Computed values

r²SCAN run on triclinic In7P6Sb (P1), Te_P defect (site 4 of 6), 1 of 12 replaced finished: calculated largest gap near EF = 0.386 eV, calculated electronic gap between occupied and empty levels = 0.000 eV
GGA-PBEsol run on orthorhombic calcium stannate (Pnma), Se_O defect (next to 2 Ca and 2 Sn), 1 of 24 replaced finished: calculated largest gap near EF = 1.801 eV, calculated electronic gap between occupied and empty levels = 1.801 eV [experimental value: undoped CaSnO3 (Pnma): optical gap 4.44 eV (at an unstated temperature)]
r²SCAN+D4 run on rhombohedral rubidium chloride (R3m), S_Cl defect (site 2 of 2), 1 of 14 replaced finished: total magnetic moment per cell = 1 μB, largest on-site spin moment = 0.862 μB
optB88-vdW run on Ru2GeSn (P4/mmm), (110) surface, 6.5 Å film finished: WF = 4.77 eV
HSE06 run on trigonal CoNi4Cu3 (P3m1), Ag_Cu defect (next to 3 Co and 9 Cu), 16.7% Ag doping (remark: doubtful: differences from other cells or methods may come from unequal k-meshes, smearings or other settings) finished: total magnetic moment per cell = 11.3 μB
MACE-MPA-0 (machine-learned potential) run on orthorhombic CaAg2Ga (Pnma) (remark: without LO-TO splitting) finished: ω_max(Γ) = 181 cm-1
PET-OMat-S (machine-learned potential) run on orthorhombic Sc3HfZr2Ru3Ir3 (Imm2) finished: shear modulus (VRH average) = 80.57 GPa, Hill-averaged Young's modulus = 209.2 GPa, highest phonon frequency at q = 0 for the cell used in the calculation = 283.0 cm-1, ΔH_mix relative to ScZrRuIr (F-43m) and ScHfRuIr (F-43m) = 0.580 meV atom⁻¹, Hill-averaged Poisson ratio = 0.298, longitudinal sound speed in the polycrystalline material = 5.021 km s⁻¹
GGA-PBEsol run on tetragonal LaYO2Te (1 0 0) surface (I4mm), 4.0-Å-thick slab finished: calculated band gap Eg = 1.93 eV
rev-vdW-DF2 run on rock-salt ThC (Fm-3m), (001) surface, 13.2 Å film finished: WF = 3.12 eV
r²SCAN run on monoclinic Sc3SiSe (0 0 1) surface (P2_1/m), 15.1-Å-thick slab finished: γ_surf = 0.88 J/m²
HSE06 run on monoclinic SrCa2Pt8Pd (C2/m) finished: electronic DOS in a window of about ±0.4 eV centered on the Fermi energy = 0.472 states/eV per atom
HSE06 run on hexagonal Sr3PtGa3Ge2 (P-62m) finished: calculated band gap Eg = 0.00 eV